Simulation summary

Formula  Space group  Theory  Result  experiment
Tl3PS4 (thallium tetrathiophosphate)  Pnma  r2SCAN-L  atomic volume 28.0 Å^3/atom  volume = 26.53 Å³/atom (diffraction)
EuZnGeS4  Fddd  PBEsol  a 12.038 Å; cell length b 20.026 Å; c-axis length 20.021 Å  a = 12.234, b = 20.398, c = 20.682 Å (296 K, diffraction, on the paper's own axes)